| formula | space group | case | functional | remark | result | expt. |
|---|---|---|---|---|---|---|
| intermetallic NiCoAl2 | R3m | - | PET-OMat-S (machine-learned potential) | without LO-TO splitting | highest Γ-point phonon frequency 372 1/cm | - |
| SiGe | P-6m2 | - | DFT-PBEsol | - | θD from elastic constants 435.0 K | - |
| intermetallic Hf2MoWFe8 | P3m1 | - | PET-OMat-S (machine-learned potential) | - | formation enthalpy -0.12 eV atom⁻¹ | - |
| wurtzite InN | - | biaxially strained by -1.5% in the (0001) plane | DFT-PBE | - | cell volume per atom 16.0 Å3/atom | unstrained InN (P63mc): volume = 15.39 Å³/atom (diffraction) |
| GeSb2S4 | R3m | under an applied pressure of 3 GPa | r²SCAN+rVV10 | without LO-TO splitting | highest Γ-point phonon frequency 309 1/cm | - |
| GdTlO2 (gadolinium thallium oxide) | Pnma | - | PBE+U | - | formation enthalpy -2.50 eV atom⁻¹ | - |
| Sb3AsSe3 | R3m | +2.4% uniaxial strain parallel to [1-100] | r²SCAN+rVV10 | - | theoretical minimum direct band gap 1.782 eV | - |
| intermetallic RhCu | Pm-3m | - | DFT (r2SCAN) | doubtful: it includes the strain energy of another functional's geometry | energy relative to the Pmma phase 29.14 meV/atom | - |
| HfZrO4 (hafnium zirconium oxide) | P21/m | - | DFT (LDA) | doubtful: it includes the strain energy of another functional's geometry | formation enthalpy -3.90 eV atom⁻¹ | - |
| Cd4SeSTe2 | Pm | +2.4% equibiaxial strain in (001), other strain components zero | LAK | - | theoretical electronic band gap 0.59 eV | - |
| Ca3SnI8 | P3m1 | - | rev-vdW-DF2 | - | average electron effective mass 0.41 m0 | - |
| ZnHgSSe | R3m | on the lattice of CdHgSSe | hybrid DFT (HSE06) | - | theoretical electronic band gap 0.94 eV | - |
| MgZnO2 (magnesium zinc oxide) | R-3m | +2.4% equibiaxial strain in (0001), other strain components zero | DFT-PBEsol | - | ε(0) 20.8 | - |
| Cd2MgSSe2 | Imm2 | biaxially strained by -2.4% in the (001) plane | DFT-PBE | - | largest Se–ligand distance in the first coordination shell 2.656 angstrom; strain component in the direction normal to (001) 3.277 % | - |
| Cs2ZnS2 (cesium zinc sulfide) | Ibam | biaxially strained by +3% in the (001) plane | DFT-PBE | - | strain energy Es 6.357 meV/atom; average in-plane normal stress (+ tensile, − compressive) 0.896 GPa | - |
| cristobalite-type GeO2 | P41212 | biaxially strained by -0.8% in the (110) plane | DFT-PBEsol | - | strain energy Es 0.481 meV/atom; average in-plane normal stress (+ tensile, − compressive) -0.317 GPa | - |
| Se | Pmma | +1.5% biaxial strain in the (010) plane | DFT (LDA) | - | average DOS within approximately ±0.2 eV of the Fermi level 0.521 states/eV per atom | - |
| HfZr2TiO8 | C222 | -3% uniaxial strain along [100] | DFT (r2SCAN) | - | unit-cell parameter a 5.407 angstrom; b 10.52 angstrom; c 5.667 angstrom; ρ 5.532 g/cc; mean nearest-neighbor separation 2.005 angstrom; shortest Hf–neighbor distance in the first coordination shell 2.061 angstrom | - |
| Cs2PbSnCl6 (cesium lead tin chloride) | P4/m | -3% [110] uniaxial strain, lateral dimensions fixed | DFT-PBE | - | average electron effective mass 0.26 m0 | - |
| Sn2GeSiO8 | P2/m | - | DFT-PBE | - | unit-cell parameter a 4.592 angstrom; b 3.031 angstrom; c 9.200 angstrom; ρ 6.046 g/cc; mean nearest-neighbor separation 1.901 angstrom; β (conventional cell) 91.34 ° | - |
| B1 CaS | - | - | PET-OMAD-S (machine-learned potential) | - | cell volume per atom 22.3 Å3/atom | volume = 23.03 Å³/atom (diffraction) |
| Cd2SeTe | Pmn21 | under +4.5% shear between [001] and [100] | HSE06@PBE | - | theoretical electronic band gap 1.00 eV | - |
| TiVC (titanium vanadium carbide) | P3m1 | - | PET-OMat-S (machine-learned potential) | - | cell volume per atom 12.0 Å3/atom | - |
| In3GaO6 (indium gallium oxide) | R3 | +1.6% equibiaxial strain in (10-10), other strain components zero | DFT-PBEsol | doubtful | hole effective mass (harmonic mean over directions) 1.565 m0 | - |
| intermetallic WMoCo6 | P-6m2 | under +1.8% shear between [1-100] and [0001] | DFT-PBEsol | - | average DOS within approximately ±0.2 eV of the Fermi level 0.787 states/eV per atom; spin polarisation of the electronic states near the Fermi level -6.37 %; maximum local spin moment 0.307 Bohr magnetons; strain energy Es 1.505 meV/atom; τ_shear 2.388 GPa | - |
| InLiSe (indium lithium selenide) | P4/mmm | - | AM05 | - | B0 26 GPa | - |
| Ba2LaRuO6 | R-3 | - | MACE-MPA-0 (machine-learned potential) | - | cell volume per atom 16.1 Å3/atom | Ba2LaRuO6 (P-1): volume = 15.59 Å³/atom (diffraction) |
| Li5PS4Cl2 | Amm2 | biaxially strained by +1% in the (001) plane | DFT (r2SCAN) | doubtful | hole effective mass (harmonic mean over directions) 1.601 m0 | - |
| CdZn5Te6 (cadmium zinc telluride) | P3m1 | - | Stillinger-Weber (force field) | - | stiffness matrix element C44 17.55 GPa | - |
| double perovskite RuYbBa2O6 | - | - | DFT-PBEsol | 4f levels left out | theoretical electronic band gap 0.00 eV | - |
| WMoN2 | P-3m1 | - | revPBE | - | average DOS within approximately ±0.2 eV of the Fermi level 0.434 states/eV per atom; average Fermi velocity 7.409 10⁵ m/s | - |
| CaPbTe2 (calcium lead telluride) | P4/mmm | biaxially strained by +0.8% in the (001) plane | optB88-vdW | doubtful | hole effective mass (harmonic mean over directions) 0.189 m0 | - |